| formula | space group | system | method | remark | result | experimental value |
|---|---|---|---|---|---|---|
| K6InTe4Cl | P6_3mc, no. 186 | I_Te center (4-fold site), 1 in 8 | MS0 | doubtful: it includes the strain energy of another functional's geometry | ΔE_sub 0.29 eV | - |
| SnSb3 | R-3m, no. 166 | Pb_Sb center, 1 in 24 | BEEF-vdW | - | N(E) within ~0.4 eV of EF 0.387 states/eV per atom | - |
| MgLa2ZrO6 (0 1 0) surface | P2_1/c, no. 14 | 11.5 Å film | DFT (PBEsol) | - | electron affinity (EA) 2.10 eV | - |
| Ti3Ga | Pmmn, no. 59 | - | r2SCAN meta-GGA | - | mean atomic volume 16.2 A^3/atom | Ti3Ga (P63/mmc): volume 16.54 Å³/atom (diffraction) |
| NiCu2Al | I4/mmm, no. 139 | - | HSE06 hybrid DFT | - | N(E) within ~0.2 eV of EF 0.302 states/eV per atom; mean magnitude of the group velocity on the Fermi surface 10.06 10⁵ m/s | - |
| IrB (1 0 0) surface | Cmcm, no. 63 | 4.0 Å film | DFT (PBEsol) | - | electron work function 5.30 eV | - |
| Zr2Zn3Al3 | Pmmm, no. 47 | Zn_Zr[0] center, 32-atom cell, from the pure elements | HSE06 hybrid DFT | doubtful: it includes the strain energy of another functional's geometry | defect formation enthalpy ΔHf 3.23 eV | - |
| CaNbRh2 (1 1 0) surface | P4/mmm, no. 123 | 6.7 Å film | HSE06 hybrid DFT | doubtful: it includes the strain energy of another functional's geometry | surface energy per unit area 1.42 J/m2 | - |